Simulation summary

MACE-MPA-0 (machine-learned potential) gives Cs3SbTe3 (R3m) a frequency of the lowest Γ-point optical mode (negative values denote imaginary frequencies) of 28.86 cm^-1.
HSE12s gives Hf3N4 (C2/m) (-2.25% biaxial strain in the (001) plane) a calculated bandgap of 1.81 eV. As measured, unstrained Hf3N4 (I-43d) has a band gap of 1.8 eV (at an unstated temperature, by x-ray absorption and emission).